First-principles data

PBEsol predicts that Fe2CoNi [Pmmm] (uniaxially strained by +0.5% along [010]) has a cell volume per atom of 10.9 Å³ per atom.

r2SCAN gives ZrCo6Ge3Si3 [P-6m2] (under 6 GPa pressure) a cell volume per atom of 12.0 Å³ per atom.

As measured, SiC (P3m1) has a volume of 10.34 Å³/atom (diffraction). rev-vdW-DF2 gives SiC [R3m] a cell volume per atom of 15.0 Å³ per atom.

r2SCAN gives ordered Sn0.75Ge0.25Te0.75Se0.25 [R3m] ((0001)-plane biaxial strain: -2%) a cell volume per atom of 31.2 Å³ per atom.

When Zn (P63/mmc) is measured, the volume is 15.21 Å³/atom (diffraction). PBE predicts that Zn [P6/mmm] has a cell volume per atom of 15.7 Å³ per atom.

PBEsol predicts that ordered Ge2.5Si1.5C [R3m] ((0001)-plane biaxial strain: +3%) has a cell volume per atom of 18.1 Å³ per atom.

PBE gives B2 IrAl [Pm-3m] a cell volume per atom of 13.7 Å³ per atom.

In experiments on ZnGeN2 (Pna21), the volume is 11.40 Å³/atom (diffraction). PET-OMAD-S+D3(BJ) (machine-learned potential) gives ZnGeN2 [R-3m] a cell volume per atom of 9.3 Å³ per atom.